At the r2SCAN+D3(BJ) level, ordered Sn0.5Ge0.5S0.5Se1.5 in Pm, no. 6 shows a volume of 24 Å³ per atom.
At the DFT-r2SCAN level, TiAl5 in R-3c, no. 167 shows a volume of 16 Å³ per atom.
According to rev-vdW-DF2, Y3C2 in P-3m1, no. 164 has a volume of 21 Å³ per atom.
At the BEEF-vdW level, La2PdIrIn4 in Amm2, no. 38 shows a volume of 24 Å³ per atom.
At the DFT-HSE06 level, Nb2MoRu9 in P-3m1, no. 164 shows a volume of 14 Å³ per atom.
In the lab, unstrained C (Fd-3m) shows a volume of 5.67 Å³/atom (303 K, diffraction). According to rev-vdW-DF2, C in Fd-3m, no. 227 (-2.4% [111] uniaxial strain) has a volume of 6 Å³ per atom.
At the optPBE-vdW level, Pt6Ge2Si in P-62m, no. 189 shows a volume of 16 Å³ per atom.
At the r2SCAN+D3(BJ) level, NaHS in P2_1/m, no. 11 shows a volume of 16 Å³ per atom.
According to SevenNet-0 (machine-learned potential), VNi6Bi in P4/mmm, no. 123 has a volume of 12 Å³ per atom.
At the MACE-MPA-0 (machine-learned potential) level, Pt3Se2S6 in P1, no. 1 shows a volume of 19 Å³ per atom.
According to PET-OMat-S (machine-learned potential), ordered Ga0.5Al0.5Bi in R3m, no. 160 has a volume of 34 Å³ per atom.
At the DFT-PBEsol level, LiC2N2Br in C2/m shows a volume of 16 Å³ per atom.
At the SevenNet-l3i5 (machine-learned potential) level, Ti3TaSi2 in Cmmm, no. 65 shows a volume of 16 Å³ per atom.
At the vdW-DF2 level, Ag4S5O in C2 (remark: doubtful: it relaxed to a cell whose proportions differ from the given one's by over 8%) shows a volume of 22 Å³ per atom.
When unstrained VO2 (Pnma) is measured, the volume is 11.21 Å³/atom (diffraction). According to DFT-PBEsol, paramontroseite VO2 (under biaxial strain of +1% in the (001) plane) has a volume of 11 Å³ per atom.
According to DFT-HSE06, ordered Sn0.4375Ge0.375Si0.1875 in Pm, no. 6 has a volume of 27 Å³ per atom.